{"formula": "V3Ta2NbC6", "sg": "P4mm, #99", "xc": "OFR2", "formation energy from the elements [eV per atom]": -0.61}
{"formula": "AuPS2", "sg": "Pm, #6", "xc": "r²SCAN+D4", "V/N [A^3/atom]": 22.2}
{"formula": "Cd3Zn2SeTe4", "sg": "I-4m2, #119", "xc": "HSE", "computed Eg [eV]": 1.61}
{"formula": "CrFeB2", "sg": "Amm2, #38", "xc": "SevenNet-l3i5 (machine-learned potential)", "formation energy from the elements [eV per atom]": -0.48}
{"formula": "InGa5P6", "sg": "R3", "xc": "MS-PBEl", "orientationally averaged effective hole mass (harmonic average) [m0]": 0.265}
{"formula": "YSc5N6", "sg": "P-3m1, #164", "xc": "PET-MAD-S 1.6 (machine-learned potential)", "C44 [GPa]": 157.3, "ν (Hill average)": 0.169, "longitudinal wave velocity of the polycrystalline aggregate [km s⁻¹]": 9.179, "transverse sound velocity vt of the polycrystalline aggregate [km s⁻¹]": 5.793, "θD from elastic constants [K]": 833.6}
{"formula": "In3Al2Sb3As2", "sg": "R3m, #160", "case": "at 1.5 gigapascals", "xc": "r²SCAN", "V/N [A^3/atom]": 29.3}
{"formula": "CdSiO3", "sg": "R-3, #148", "xc": "GGA-PBEsol", "low-frequency dielectric constant": 12.4}
{"formula": "monoclinic Cu2SiS3", "sg": "Cc", "case": "+1.5% biaxial strain in the (001) plane", "expt.": "unstrained Cu2SiS3 (Cc): band gap 2.56 eV (powder)", "xc": "DFT-LDA", "computed direct gap Eg,dir [eV]": 1.110}
{"formula": "Cu", "sg": "Fm-3m, #225", "case": "uniaxially strained by +1% along [110]", "expt.": "unstrained Cu (Fm-3m): band gap 0 eV (a metal, no gap)", "xc": "HISS", "computed Eg [eV]": 0.00}
{"formula": "BaInP", "sg": "P3m1", "xc": "GGA-PBEsol", "incompressibility [GPa]": 38}
{"formula": "NbIrSi", "sg": "F-43m, #216", "xc": "optB88-vdW", "formation energy from the elements [eV per atom]": -0.66}
{"formula": "orthorhombic ZnGeN2", "sg": "Pna21", "xc": "r²SCAN", "formation energy from the elements [eV per atom]": -0.33}
{"formula": "2H-SnS2", "sg": "P-3m1, #164", "case": "uniaxially strained by +1.6% along [11-20]", "xc": "rev-vdW-DF2", "ΔE vs. the undeformed cell [meV atom⁻¹]": 1.850, "uniaxial normal stress (compression negative) [GPa]": 1.649}
{"formula": "ordered MgS0.8Se0.2", "sg": "C2/m, #12", "xc": "PET-OMat-S (machine-learned potential)", "remark": "without LO-TO splitting", "highest phonon wavenumber at q = 0 (without LO–TO splitting) [cm-1]": 307}
{"formula": "TaPd", "sg": "Pmma, #51", "xc": "r²SCAN", "V/N [A^3/atom]": 16.1}